{"compound": "scandium hafnium nitride (Sc2HfN2)", "space_group": "Immm", "method": "HSE06 hybrid DFT", "volume [Å³ per atom]": 14}
{"compound": "SrMgSn3 intermetallic", "space_group": "I-4m2", "method": "HSE12", "volume [Å³ per atom]": 30}
{"compound": "SiBiTe3", "space_group": "R-3", "method": "PET-OMat-S+D3(BJ) (machine-learned potential)", "volume [Å³ per atom]": 32}
{"compound": "NaCl-type MgTe", "system": "+1% biaxial strain in the (001) plane", "method": "PET-OMat-S (machine-learned potential)", "volume [Å³ per atom]": 27, "experimental value": "unstrained MgTe (P63mc): volume = 33.00 Å³/atom (diffraction)"}
{"compound": "W2SiP", "space_group": "P4mm", "method": "GGA-PBEsol", "volume [Å³ per atom]": 14}
{"compound": "lanthanum yttrium selenide (La7YSe12)", "space_group": "C2", "method": "HSE06 hybrid DFT", "volume [Å³ per atom]": 34}
{"compound": "Mg2SiO4", "space_group": "I-42d", "method": "PET-OMAD-S (machine-learned potential)", "volume [Å³ per atom]": 11, "experimental value": "Mg2SiO4 (Pnma): volume = 10.34 Å³/atom (diffraction)"}
{"compound": "ordered AlP0.5As0.5", "space_group": "R-3m", "system": "+2.4% biaxial strain in the (0001) plane", "method": "r2SCAN-L", "volume [Å³ per atom]": 18}
{"compound": "Ba4MgZn3Al2", "space_group": "Cm", "method": "DFT-LDA", "volume [Å³ per atom]": 28}
{"compound": "ZrPdAuAl intermetallic", "space_group": "Imm2", "method": "PET-OMAD-S (machine-learned potential)", "volume [Å³ per atom]": 17}
{"compound": "Eu2CdBi2", "space_group": "Cmc21", "method": "HSE06 hybrid DFT", "remark": "doubtful: it relaxed to a cell whose proportions differ from the given one's by over 8%", "volume [Å³ per atom]": 35}
{"compound": "NbAs", "space_group": "I41md", "method": "r2SCAN meta-GGA", "volume [Å³ per atom]": 18, "experimental value": "volume = 17.39 Å³/atom (diffraction)"}
{"compound": "manganese cobalt silicide (MnCoSi2)", "space_group": "P4/mmm", "method": "PET-OMat-S (machine-learned potential)", "volume [Å³ per atom]": 11}
{"compound": "ZrPtSSe3", "space_group": "Pm", "method": "HSE06+D3(BJ)", "volume [Å³ per atom]": 21}
{"compound": "strontium palladium fluoride (SrPdF6)", "space_group": "Fm-3m", "method": "HSE06 hybrid DFT", "volume [Å³ per atom]": 20}
{"compound": "HfSn2 intermetallic", "space_group": "Cmcm", "system": "-0.75% biaxial strain in the (001) plane", "method": "GGA-PBEsol", "volume [Å³ per atom]": 22}
{"compound": "hexagonal-diamond Ge", "system": "+3% uniaxial strain along [1-100]", "method": "GFN1-xTB (tight binding)", "volume [Å³ per atom]": 25, "experimental value": "unstrained Ge (Fd-3m): volume = 22.64 Å³/atom (298 K, diffraction)"}
{"compound": "B4P2AsSb", "space_group": "Pmm2", "system": "at 20 GPa", "method": "GFN1-xTB (tight binding)", "volume [Å³ per atom]": 12}
{"compound": "SrHg2Mg2", "space_group": "I4/mmm", "method": "MACE-MPA-0 (machine-learned potential)", "volume [Å³ per atom]": 27}
{"compound": "SrAsH", "space_group": "P21/m", "method": "GGA-PBEsol", "volume [Å³ per atom]": 21}
{"compound": "ordered Ca0.8Sr0.2O", "space_group": "I4/m", "method": "r2SCAN meta-GGA", "volume [Å³ per atom]": 14}
{"compound": "Ti3Se2S4", "space_group": "C2/m", "system": "at 4 GPa", "method": "r2SCAN+D3(BJ)", "volume [Å³ per atom]": 18}
{"compound": "hafnium nitride (Hf3N2)", "space_group": "R3m", "method": "GGA-PBEsol", "volume [Å³ per atom]": 14}
{"compound": "Li5AgIn2Al4Se12", "space_group": "I-4", "method": "MACE-MPA-0 (machine-learned potential)", "volume [Å³ per atom]": 25}
{"compound": "rubidium scandium oxide (RbScO2)", "space_group": "P4/nmm", "method": "GGA-PBEsol", "volume [Å³ per atom]": 17, "experimental value": "RbScO2 (P63/mmc): volume = 14.63 Å³/atom (diffraction)"}
{"compound": "RbCdIrBr4Cl2", "space_group": "C2", "system": "+2.4% biaxial strain in the (100) plane", "method": "MACE-MPA-0+D3(BJ) (machine-learned potential)", "volume [Å³ per atom]": 33}
{"compound": "W2O2IBr3", "space_group": "P1", "method": "rVV10", "remark": "doubtful: it relaxed to a cell whose proportions differ from the given one's by over 8%", "volume [Å³ per atom]": 23}
{"compound": "beta-GaSe", "space_group": "P63/mmc", "system": "at 1 GPa", "method": "rev-vdW-DF2", "volume [Å³ per atom]": 24, "experimental value": "GaSe (P63/mmc) at ambient pressure: volume = 24.24 Å³/atom (diffraction)"}
{"compound": "NbPd2", "space_group": "I4/mmm", "method": "r2SCAN meta-GGA", "volume [Å³ per atom]": 16}
{"compound": "V4CrW intermetallic", "space_group": "P2/m", "method": "GGA-PBEsol", "volume [Å³ per atom]": 13}
{"compound": "ordered Mg0.75Zn0.25O", "space_group": "Pm-3m", "system": "at 20 GPa", "method": "DFT-LDA", "volume [Å³ per atom]": 8}
{"compound": "V5Pt intermetallic", "space_group": "Cmmm", "method": "SevenNet-l3i5 (machine-learned potential)", "volume [Å³ per atom]": 14}